[r2SCAN meta-GGA] Co4 Ge2 Zr1 (P4_2/mnm, No. 136): magnetic moment = 0.91 μ_B/atom
[r2SCAN meta-GGA] Fe1 O4 V1 (F-43m, No. 216): largest local moment = 3.64 μ_B, μ_0M_s = 0.00 T, energetic preference for ferromagnetism over the lowest-lying alternative ordering = -33 meV per magnetic atom; vs experiment: Fe1 O4 V1 (P-1): ordered moment = 4.51 μB (for Fe, the largest of three sites, along the ellipse's major axis, at 2 K, by neutron diffraction)